triclinic Cl1 Ge8 N31 Sr32($\bar{1}$11) slab (space group P1, no. 1) by r2SCAN meta-GGA (remark: may be polar) => surface energy 0.70 J/m2
hexagonal As1 N1 Th1 Zn1 (space group P6$_3$mc, no. 186) by HSE06 hybrid DFT => calculated band gap 1.07 eV
orthorhombic Ga1 Ge1 O5 V1(100) slab (space group Pnma, no. 62) by r2SCAN meta-GGA => ionization potential 5.81 eV
orthorhombic F1 Nd1 O6 Ta2 (space group Imma, no. 74) by HSE06 hybrid DFT (remark: 4f levels left out) => calculated least direct gap 5.00 eV, calculated band gap with spin-orbit coupling 4.67 eV
monoclinic F2 O1 Sn1 (space group C2/c, no. 15) by r2SCAN+rVV10 => density 5.46 g/cm³, energy above competing phases 52 meV/atom, cohesive energy 4.37 eV/atom [lab value: F2 O1 Sn1 (cubic): density 4.77 g/cm³]
rhombohedral indium gallium bismuth phosphide In$_8$Ga$_{24}$BiP$_{31}$ (space group R3m, no. 160) by the study of doping limits (r2SCAN, against HSE06's band edges) => p-type doping limit above the valence-band top -0.36 eV, n-type doping limit below the conduction-band bottom 0.11 eV
trigonal dibarium nitride (space group P$\bar{3}$m1, no. 164) by r2SCAN+rVV10 => volume 33.8 Å³/atom [lab value: Ba2N (R-3m): volume 35.03 Å³/atom (293 K, diffraction)]
rhombohedral scandium thallium boride ScTl$_2$B(0001) slab (space group R$\bar{3}$m, no. 166) by r2SCAN meta-GGA => surface energy 0.15 J/m2
tetragonal calcium bismuth chloride Ca$_2$BiCl (space group I4$_1$/amd, no. 141) by r2SCAN meta-GGA => volume 30.7 Å³/atom
monoclinic gadolinium copper zinc oxide Gd$_7$Cu$_{16}$ZnO$_{32}$ (space group P2, no. 3) by r2SCAN meta-GGA => shear modulus 58 GPa, Young's modulus 155 GPa
triclinic lithium magnesium tantalum oxide Li$_3$MgTaO$_5$(10$\bar{1}$) slab (space group P$\bar{1}$, no. 2) by DFT (PBEsol) => surface energy 0.91 J/m2
tetragonal cesium copper molybdenum oxide CsCuMoO$_4$(100) slab (space group I$\bar{4}$, no. 82), on: cation by r2SCAN+U => adsorption energy of CO on a metal or metalloid ion -1.03 eV, adsorption energy of H2O on a metal or metalloid ion -0.60 eV, adsorption energy of CO on a metal or metalloid ion less that of H2O -0.42 eV
tetragonal C5 Si3 (space group I$\bar{4}$2m, no. 121) by HSE06 hybrid DFT => calculated least direct gap 2.13 eV
cubic copper technetium oxide CuTcO$_4$ (space group Fd$\bar{3}$m, no. 227) by r2SCAN+U => volume 13.3 Å³/atom
cubic iron nickel boride Fe$_7$Ni$_{16}$B$_6$(111) slab (space group F$\bar{4}$3m, no. 216) by learned potential, on a structure that it relaxed and DFT didn't => adsorption energy of H by a learned potential, on a structure that it relaxed and DFT didn't -0.65 eV, adsorption energy of OH by a learned potential, on a structure that it relaxed and DFT didn't -0.70 eV, adsorption energy of H less that of OH by a learned potential, on a structure that it relaxed and DFT didn't 0.05 eV
tetragonal Ba2 La1 O1 S2 Sn1 Y1 (space group P4/nmm, no. 129) by r2SCAN+rVV10 => volume 28.3 Å³/atom
rhombohedral B4 Hf2 N3 Sc3 (space group R$\bar{3}$m, no. 166) by r2SCAN meta-GGA => formation energy -1.53 eV/atom
orthorhombic strontium bismuth oxide Sr$_2$Bi$_2$O$_7$ (space group Imma, no. 74) by HSE06 hybrid DFT => calculated least direct gap 1.80 eV, calculated band gap with spin-orbit coupling 1.71 eV
Lu6Zr13N20 (space group R-3m), (0001) surface by r2SCAN meta-GGA => surface energy 0.39 J/m2
cubic Ca$_4$Re$_{25}$ intermetallic (space group I$\bar{4}$3m, no. 217) by r2SCAN meta-GGA => magnetic moment 0.00 μB/atom
orthorhombic La$_{13}$Ga$_{12}$ intermetallic (space group Immm, no. 71), (001) surface by r2SCAN+rVV10 => work function 2.74 eV
tetragonal C12A7(100) slab (space group I$\bar{4}$, no. 82) by r2SCAN meta-GGA (remark: perhaps lowered by a distortion) => surface energy 1.76 J/m2
monoclinic Cl1 La2 S6 Sr1 Ta1 (space group P2$_1$, no. 4) by r2SCAN meta-GGA => density 4.52 g/cm³, energy above competing phases 41 meV/atom, cohesive energy 5.40 eV/atom
orthorhombic AuAl intermetallic (space group Pnma, no. 62), (110) surface by r2SCAN meta-GGA => surface energy 1.13 J/m2
monoclinic Be5 S4 Te1 (space group P2$_1$, no. 4) by HSE06 hybrid DFT => calculated least direct gap 4.13 eV, density 3.18 g/cm³, energy above competing phases 58 meV/atom
orthorhombic B9 Cr2 Mn7 Si2 (space group Cmcm, no. 63) by r2SCAN meta-GGA => formation energy -0.38 eV/atom
monoclinic scandium zirconium molybdenum nitride Sc$_2$ZrMoN$_4$(121) slab (space group P2/c, no. 13) by r2SCAN meta-GGA => surface energy 1.38 J/m2
tetragonal barium iron oxide Ba$_2$FeO$_4$ (space group I4/mmm, no. 139) by r2SCAN meta-GGA => volume 14.9 Å³/atom
orthorhombic As4 Ba4 O3 Zn5 (space group C222$_1$, no. 20) by r2SCAN+rVV10 => magnetic moment 0.00 μB/atom
rhombohedral Y$_2$RuIr$_3$ intermetallic (space group R$\bar{3}$m, no. 166), (10$\bar{1}$7) surface by r2SCAN meta-GGA => surface energy 2.17 J/m2
rhombohedral bismuth vanadium oxide Bi$_6$VO$_{12}$(0001) slab (space group R$\bar{3}$, no. 148) by r2SCAN meta-GGA (remark: perhaps lowered by a distortion) => surface energy 0.19 J/m2
triclinic lithium aluminum niobium oxide Li$_7$AlNb$_2$O$_{10}$ (space group P1, no. 1) by r2SCAN meta-GGA => formation energy -2.65 eV/atom